First-principles data

- NiLi2Cl4 (Cmmm): r2SCAN+rVV10 magnetic moment 0.29 μB/atom
- PdFe (R-3m): WC magnetic moment 1.64 μB/atom [experimental value: PdFe (alloy, Fm-3m): saturation moment per atom = 1.685 μB (magnetic induction)]
- NiSc (Pm-3m), on the lattice of NiTi: r2SCAN meta-GGA magnetic moment 0.00 μB/atom
- Ni4B6O15 (R3): r2SCAN meta-GGA magnetic moment 0.16 μB/atom
- TiSi5C5Sn (P3m1): rev-vdW-DF2 magnetic moment 0.02 μB/atom
- NiMgKO6I (P312), +1.2% biaxial strain in the (0001) plane: r2SCAN meta-GGA magnetic moment 0.20 μB/atom
- AlFe3H (Pm-3m): DFT-LDA magnetic moment 1.19 μB/atom
- Fe4N (Pm-3m), -0.5% uniaxial strain along [001]: revPBE magnetic moment 1.74 μB/atom [experimental value: unstrained Fe4N (γ', Pm-3m): saturation moment per atom = 1.76 μB (low temperature)]
- NbRuO4 (Cmmm), +2.4% biaxial strain in the (100) plane, other dimensions held: LAK magnetic moment 0.17 μB/atom
- body-centered cubic Ni: DFT (PBEsol) magnetic moment 0.52 μB/atom [experimental value: Ni (bcc, Im-3m): saturation moment per atom = 0.52 μB (film, grown on GaAs(100), thickness up to 3.5 nm)]
- VLaO3 (Pm-3m), at 2 GPa: HSE06 hybrid DFT magnetic moment 0.40 μB/atom
- Bi2EuS4 (Pnma): PBE+U magnetic moment 1.00 μB/atom
- MnPSe3, sheet, on the lattice of MnPS3: DFT (PBE) magnetic moment 0.91 μB/atom
- AlAgPtCo (F-43m), on the lattice of RuPtAgAl: r2SCAN meta-GGA magnetic moment 0.43 μB/atom
- VS (R-3m): WC magnetic moment 0.00 μB/atom
- MgMnPCl (R3m): DFT-LDA (remark: not the ground state) magnetic moment 0.79 μB/atom
- IrNiCl6 (C2): rev-vdW-DF2 magnetic moment 0.12 μB/atom
- FeAl (Pm-3m), at 2.5 GPa: DFT-LDA magnetic moment 0.34 μB/atom
- VTiO4 (Pmn2_1), +1% biaxial strain in the (001) plane: DFT (PBE) magnetic moment 0.17 μB/atom
- MnLiF3 (P6_322): DFT (PBE) (remark: not the ground state) magnetic moment 1.00 μB/atom
- PtCoFe2B4 (Pm), on the lattice of Fe2CoNiB4: DFT (PBEsol) magnetic moment 0.11 μB/atom
- La2CoCuSb4 (P-4m2): r2SCAN+rVV10 magnetic moment 0.24 μB/atom
- Mn2PI (R-3m): AM05 (remark: not the ground state) magnetic moment 1.30 μB/atom
- double perovskite MoMnBa2O6: DFT (PBE) magnetic moment 0.45 μB/atom
- VZrHf2N4 (Cmmm): DFT (PBEsol) magnetic moment 0.12 μB/atom
- Ni3Pd3CoMn (P-4m2), +1.5% biaxial strain in the (100) plane: DFT (PBEsol) magnetic moment 1.06 μB/atom
- VLuO3 (Pm-3m), on the lattice of PrVO3: HSE06 hybrid DFT (remark: doubtful) magnetic moment 0.40 μB/atom
- Fe7W (Im-3m), +2.25% shear strain between [110] and [001]: PW91 magnetic moment 1.74 μB/atom
- TaCo7 (P4/mmm): DFT (PBEsol) (remark: doubtful) magnetic moment 1.09 μB/atom
- CoCu (Cmmm), at 10 GPa: r2SCAN meta-GGA magnetic moment 0.86 μB/atom
- Al2Mn3La3C2 (P-4m2), at 4 GPa: DFT-LDA magnetic moment 0.63 μB/atom
- Cu2MnGaSe4 (I-4): DFT (PBEsol) magnetic moment 0.50 μB/atom